formula  space group  system  method  remark  result  observed
Cd3Hg2SeTe4  R3m  -2.4% biaxial strain in the (10-10) plane  SevenNet-0 (machine-learned potential)  -  energy relative to the unstrained cell 5.794 meV/atom; mean in-plane stress, positive in tension -1.066 GPa  -
wolframite-type nickel molybdate  P2/c  -  HSEsol  not the ground state  lowest optical phonon at the zone centre (negative if imaginary) 111.9 cm⁻¹  -
delta-Pd2Al3  -  at 4.5 GPa  optB88-vdW  without LO-TO splitting  highest zone-center phonon frequency 340 cm-1  -
AuCoP  F-43m  -  r2SCAN meta-GGA  -  density 10.53 g/cm³; mean distance to the nearest neighbour 2.450 Å; lattice constant a 5.657 Å; mean distance from the Au site to its 4 nearest neighbours 2.450 Å  -
BaCuInSn  R3m  -  GGA-PBEsol  -  formation energy -0.3 eV/atom  -
SrGeBr  R-3m  -  GGA-PBEsol  -  bulk modulus 25 GPa  -
TaNbCSn  P-3m1  -  r2SCAN+SOC  -  volume 16 Å³/atom  -
CaMnSi2O6  R-3  -3% uniaxial strain along [11-20]  HSE06 hybrid DFT  -  lowest optical phonon at the zone centre (negative if imaginary) 130.4 cm⁻¹  -
Si6SnC2Ge3  Fmm2  -  GFN1-xTB (tight binding)  -  bulk modulus 92 GPa  -
high-pressure clinoenstatite (magnesium metasilicate)  -  at 2 GPa  HSE06 hybrid DFT  without LO-TO splitting  highest zone-center phonon frequency 1087 cm-1  MgSiO3 (R-3) at ambient pressure: highest zone-centre phonon = 802 cm⁻¹ (powder, 293 K, Raman spectroscopy)
BaSrAgBi  F-43m  +3% biaxial strain in the (111) plane  HSE06 hybrid DFT  -  calculated smallest direct gap 0.510 eV; energy relative to the unstrained cell 10.57 meV/atom; mean in-plane stress, positive in tension 1.534 GPa  -
LaTaN2O  Ima2  -  GGA-PBEsol  without LO-TO splitting  highest zone-center phonon frequency 899 cm-1  -
TaRu2Cu  Fm-3m  -  GGA-PBEsol  -  elastic constant C44 133.9 GPa; Drude plasma energy (mean over directions) 5.444 eV; resistivity times mean free path, ρλ (mean over directions) 6.402 10⁻¹⁶ Ω m²; Poisson's ratio (Hill average) 0.359; longitudinal speed of sound in a polycrystal 5.239 km/s; transverse speed of sound in a polycrystal 2.458 km/s  -
Rb2AcYTe2S2  P2/m  -  DD-RSH-CAM  -  calculated band gap 3.3 eV  -
ScMo2B6  P6/mmm  -  PET-OMat-S (machine-learned potential)  -  formation energy -0.6 eV/atom  -
InGaBP3  P3m1  -  GGA-PBEsol  -  shear modulus (Hill average) 45.74 GPa; Young's modulus (Hill average) 116.9 GPa; elastic constant C11 135.2 GPa; elastic constant C12 58.72 GPa; elastic constant C13 48.61 GPa  -